* NaCuSe (space group P4/nmm): DFT (PBEsol) length of lattice vector a 4.023 angstrom, lattice parameter c 6.813 angstrom, crystal density 4.984 g/cm3, average distance from each atom to its closest neighbor 2.658 angstrom [lab value: a = 4.1, c = 6.82 Å (diffraction)]
* Ti$_7$Cu$_3$Al$_4$ (space group P4mm), -2% isotropic strain within the (001) plane: DFT (PBE) length of lattice vector a 2.760 angstrom, lattice parameter c 27.84 angstrom, crystal density 4.961 g/cm3, average distance from each atom to its closest neighbor 2.738 angstrom, minimum first-shell coordination distance d$_{min}$ of Al 2.760 angstrom, longest Al bond length in the first coordination shell 2.861 angstrom
* manganese bismuth (space group P6$_3$/mmc), FM state: DFT (PBE) length of lattice vector a 4.312 angstrom, lattice parameter c 5.754 angstrom, crystal density 9.459 g/cm3, average distance from each atom to its closest neighbor 2.875 angstrom [lab value: MnBi (NiAs type, P63/mmc): a = 4.3, c = 6.112 Å; MnBi (low-temperature phase (LTP), P63/mmc): density = 9.013 g/cm³ (calculated from unit cell)]
* NbZrSi$_2$O$_8$ (space group I$\bar{4}$m2), -1.5% isotropic strain within the (110) plane: DFT (PBEsol) length of lattice vector a 6.610 angstrom, lattice parameter c 5.835 angstrom, crystal density 4.800 g/cm3, average distance from each atom to its closest neighbor 1.709 angstrom, minimum first-shell coordination distance d$_{min}$ of Zr 2.140 angstrom, longest Zr bond length in the first coordination shell 2.218 angstrom
* Ti$_2$CN (space group Pmmn), -0.8% strain applied along the [010] axis: DFT (r2SCAN) length of lattice vector a 3.033 angstrom, b-axis length 4.243 angstrom, lattice parameter c 6.084 angstrom, crystal density 5.165 g/cm3, average distance from each atom to its closest neighbor 2.119 angstrom, minimum first-shell coordination distance d$_{min}$ of N 2.122 angstrom
* LaYAl$_2$O$_6$ (space group R32), -2.4% isotropic strain within the (0001) plane: DFT (PBEsol) length of lattice vector a 5.182 angstrom, lattice parameter c 13.02 angstrom, crystal density 6.217 g/cm3, average distance from each atom to its closest neighbor 1.956 angstrom, minimum first-shell coordination distance d$_{min}$ of La 2.372 angstrom, longest La bond length in the first coordination shell 2.372 angstrom
* TiGeSi (space group F222): DFT (PBE) length of lattice vector a 4.935 angstrom, b-axis length 8.471 angstrom, lattice parameter c 8.700 angstrom, crystal density 5.428 g/cm3, average distance from each atom to its closest neighbor 2.596 angstrom, minimum first-shell coordination distance d$_{min}$ of Si 2.594 angstrom
* NbPbS$_2$ (space group P6$_3$/mmc): DFT-LDA length of lattice vector a 3.313 angstrom, lattice parameter c 17.55 angstrom, crystal density 7.251 g/cm3, average distance from each atom to its closest neighbor 2.551 angstrom
* TbLaMn$_8$C$_2$ (space group Amm2): DFT (PBE) length of lattice vector a 6.921 angstrom, b-axis length 8.921 angstrom, lattice parameter c 5.304 angstrom
* Li3Co4O4F3 (space group I4/mmm), +2% biaxial strain in the (001) plane: DFT (PBE) length of lattice vector a 3.020 angstrom, lattice parameter c 28.84 angstrom, crystal density 4.768 g/cm3, average distance from each atom to its closest neighbor 2.005 angstrom, minimum first-shell coordination distance d$_{min}$ of Co 2.035 angstrom, longest Co bond length in the first coordination shell 2.241 angstrom
* Ga$_3$Sb$_2$As (space group P3m1), +0.75% isotropic strain within the (0001) plane: DFT (PBEsol) length of lattice vector a 4.260 angstrom, lattice parameter c 10.31 angstrom, crystal density 5.406 g/cm3, average distance from each atom to its closest neighbor 2.562 angstrom, minimum first-shell coordination distance d$_{min}$ of As 2.468 angstrom, longest As bond length in the first coordination shell 2.564 angstrom
* SiS2-type beryllium bromide, -3% strain applied along the [001] axis: PBE+D3(BJ) length of lattice vector a 5.515 angstrom, b-axis length 10.55 angstrom, lattice parameter c 5.334 angstrom, crystal density 3.612 g/cm3, average distance from each atom to its closest neighbor 2.181 angstrom, minimum first-shell coordination distance d$_{min}$ of Br 2.181 angstrom [lab value: BeBr2 (Ibam): a = 5.569, b = 10.405, c = 5.543 Å (diffraction, on the paper's own axes); unstrained BeBr2 (orthorhombic, Ibam): density = 3.465 g/cm³ (298 K)]
* ordered Ta$_{0.5}$Nb$_{0.5}$MoS$_4$ (space group Imm2), +1% isotropic strain within the (010) plane: PBE+D3(BJ) length of lattice vector a 3.256 angstrom, b-axis length 23.90 angstrom, lattice parameter c 5.647 angstrom, crystal density 5.458 g/cm3, average distance from each atom to its closest neighbor 2.437 angstrom, minimum first-shell coordination distance d$_{min}$ of Ta 2.447 angstrom
* t-zirconia, -2% isotropic strain within the (110) plane: DFT (PBEsol) length of lattice vector a 3.566 angstrom, lattice parameter c 5.072 angstrom, crystal density 6.346 g/cm3, average distance from each atom to its closest neighbor 2.078 angstrom, minimum first-shell coordination distance d$_{min}$ of Zr 2.078 angstrom, longest Zr bond length in the first coordination shell 2.078 angstrom [lab value: unstrained ZrO2 (tetragonal, P42/nmc): a = 5.11 Å (face-centred fluorite-type cell), density = 6.1 g/cm³]
* Hf$_2$TiO$_6$ (space group I4/mmm), P = 4 GPa: DFT (PBEsol) length of lattice vector a 3.490 angstrom, lattice parameter c 14.81 angstrom, crystal density 9.218 g/cm3, average distance from each atom to its closest neighbor 2.128 angstrom, minimum first-shell coordination distance d$_{min}$ of Ti 2.107 angstrom, longest Ti bond length in the first coordination shell 2.107 angstrom
* high quartz (silica): DFT (PBE) length of lattice vector a 5.107 angstrom, lattice parameter c 5.588 angstrom, crystal density 2.371 g/cm3, average distance from each atom to its closest neighbor 1.623 angstrom, minimum first-shell coordination distance d$_{min}$ of O 1.623 angstrom, longest O bond length in the first coordination shell 1.623 angstrom [lab value: a = 4.999, c = 5.457 Å (high quartz), density = 2.533 g/cm³ (β-quartz)]